{"compound": "α-SnO", "space_group": "P4/nmm", "system": "sheet, 1 layer", "method": "PBE+D3", "energy of cleavage [J m-2]": 0.42}
{"compound": "K2MgH2F2", "space_group": "I4/mmm", "method": "PBE+D3(BJ)", "polycrystalline shear modulus in the Voigt-Reuss-Hill approximation [GPa]": 22.18, "Young's modulus (Voigt–Reuss–Hill average) [GPa]": 54.95, "elastic modulus C11 [GPa]": 80.86, "elastic modulus C12 [GPa]": 17.92, "elastic modulus C13 [GPa]": 17.48}
{"compound": "rhombohedral NiHgAl4(11-20) slab", "space_group": "R-3m, rhombohedral", "system": "6.2 Å film", "method": "DFT-PBEsol", "average nearest-neighbor distance [Å]": 2.443, "slab thickness between the outermost nuclei [Å]": 4.532, "shortest interatomic distance [Å]": 2.365}
{"compound": "cubic Cd4TeS3", "space_group": "P-43m, cubic", "method": "PBEsol+D3(BJ)", "volume per atom [Å3/atom]": 26.5}
{"compound": "Li2AlGaTe4", "space_group": "I-4", "method": "DFT (LDA)", "remark": "doubtful: it includes the strain energy of another functional's geometry", "energy of mixing ΔE_mix (reference states: LiGaTe2 and LiAlTe2, both in space group I-42d) [meV atom⁻¹]": 0.859}
{"compound": "Au", "space_group": "Fm-3m", "method": "DFT-PBEsol", "electronic DOS in a window of about ±0.4 eV centered on the Fermi energy [states/eV per atom]": 0.304, "polycrystalline shear modulus in the Voigt-Reuss-Hill approximation [GPa]": 24.27, "Young's modulus (Voigt–Reuss–Hill average) [GPa]": 69.59, "elastic modulus C11 [GPa]": 193.7, "elastic modulus C12 [GPa]": 166.0, "elastic modulus C44 [GPa]": 35.31, "measured": "shear modulus = 29 GPa, Young's modulus = 80 GPa, C11 = 192.9 GPa (fcc, single crystal, 298 K), C12 = 169.7 GPa (single crystal, 0 K), C44 = 42 GPa (cubic, single crystal, 296.5 K)"}
{"compound": "monoclinic In2Ga3AlP6", "space_group": "Cm, monoclinic", "system": "cadmium-for-indium substitution (Cd(In)) (site 2 of 2), 16.7% Cd", "method": "r2SCANh", "calculated largest spacing between adjacent energy levels near the Fermi level [eV]": 1.266, "calculated highest occupied to lowest unoccupied eigenvalue gap [eV]": 0.105, "total magnetic moment per cell [Bohr magnetons]": 1, "maximum atom-resolved spin moment [Bohr magnetons]": 0.098}
{"compound": "rhombohedral cadmium silicon diphosphide(11-20) slab", "space_group": "R3m, rhombohedral", "system": "3.9 Å film", "method": "DFT-PBEsol", "surface formation energy [J m-2]": 0.34}
{"compound": "hexagonal TaNbC2(11-20) slab", "space_group": "P-6m2, hexagonal", "system": "5.5 Å film", "method": "MACE-MPA-0 (machine-learned potential)", "surface formation energy [J m-2]": 2.32}
{"compound": "L12 MnNi3(111) slab", "system": "8.1 Å film", "method": "DFT-PBEsol", "electronic DOS in a window of about ±0.2 eV centered on the Fermi energy [states/eV per atom]": 1.172, "spin polarisation in the vicinity of the Fermi level [%]": -17.43, "maximum atom-resolved spin moment [Bohr magnetons]": 3.420}
{"compound": "trigonal Al3PAs2", "space_group": "P3m1, trigonal", "system": "neutral lithium interstitial defect (Li(i)), 24-atom cell", "method": "DFT-PBEsol", "remark": "doubtful", "total magnetic moment per cell [Bohr magnetons]": 0.314, "maximum atom-resolved spin moment [Bohr magnetons]": 0.004}
{"compound": "orthorhombic barium monosilicide", "space_group": "Cmcm, orthorhombic", "method": "MACE-MPA-0 (machine-learned potential)", "volume per atom [Å3/atom]": 31.6, "measured": "volume = 30.97 Å³/atom (diffraction)"}